GeSiN2O in Cm, No. 8 was studied in PBEsol (remark: without LO-TO splitting), where its top zone-centre optical mode equals 930 cm⁻¹.

TaSbO5 in I4mm (at 15 GPa) was studied in PBEsol, where its volumetric change equals -11.46 %.

Within r2SCAN, Dion–Jacobson layered perovskite CsLaNb2O7 (uniaxial strain ε = +1% along [100]) is found to have a calculated band gap Eg of 2.01 eV.

ε-FeSi was studied in PBE (remark: without LO-TO splitting), where its top zone-centre optical mode equals 466 cm⁻¹. In the lab, FeSi (P213) shows a highest zone-centre phonon of 436 cm⁻¹ (cubic B20, Raman scattering).

Within HSE06@PBE, Al4SbPAs2 in Pm (+1.5% uniaxial strain along [001], other dimensions held) is found to have a calculated band gap Eg of 1.21 eV.

Sb2SSe2 in P3m1, No. 156 (3 GPa) was studied in vdW-DF-cx, where its calculated minimum direct band gap equals 0.282 eV. In the lab, Sb2SSe2 (alloy, Pnma) shows a band gap of 1.25 eV (nanostructure, optical absorption).

TiMo2SnSe8 (titanium molybdenum tin selenide) in C2/m, No. 12 (-3% strain along [001], no Poisson relaxation) was studied in PBE, where its electronic DOS in a window of about ±0.4 eV centered on the Fermi energy equals 0.492 states/eV per atom.

A 2D slab of Bi2AsSb3Se4Te5 (uniaxial Δa/a0 = -1.2%, with a the shortest lattice vector) was studied in LDA, where its cell length a equals 4.041 angstrom, its b-axis length equals 21.39 angstrom, its mean distance to the closest neighbouring atom equals 2.867 angstrom, its out-of-plane distance between the outermost atoms equals 7.120 angstrom, its distance from selenium to the closest atom in its first coordination shell equals 2.765 angstrom and its maximum distance from Se to its first-shell neighbors equals 3.060 angstrom.

Ti4S5TeSe2 in Cm, No. 8 was studied in PET-OMat-S (machine-learned potential) (remark: without LO-TO splitting), where its top zone-centre optical mode equals 346 cm⁻¹.

MgCdHf2O6 (magnesium cadmium hafnium oxide) in R3, No. 146 was studied in PBE, where its formation enthalpy equals -2.83 eV/atom.

MgO (magnesium oxide) in Fm-3m, No. 225 was studied in PBE, where its V/N equals 9.6 Å^3/atom. Experimentally, it has a volume of 9.34 Å³/atom (diffraction).

Ti4Cr2CN in P-3m1, No. 164 was studied in PBE, where its net spin moment equals 0.53 Bohr magnetons per atom.

rutile VO2 in P42/mnm, No. 136 was studied in LAK (remark: doubtful: it includes the strain energy of another functional's geometry), where its formation enthalpy equals -2.74 eV/atom. When VO2 (P42/mnm) is measured, the formation enthalpy is -713 kJ/mol (tetragonal).

Within PBE, Mo3CrN4 (molybdenum chromium nitride) in P-3m1, No. 164 is found to have an electronic DOS in a window of about ±0.4 eV centered on the Fermi energy of 0.576 states/eV per atom.

Within PBE, Sn3CGe2 in I-4m2, No. 119 (+1.5% equibiaxial strain in (001)) is found to have a V/N of 25.3 Å^3/atom.

CdSn2CuO4 (cadmium tin copper oxide) in Imm2, No. 44 was studied in LDA, where its net spin moment equals 0.00 Bohr magnetons per atom.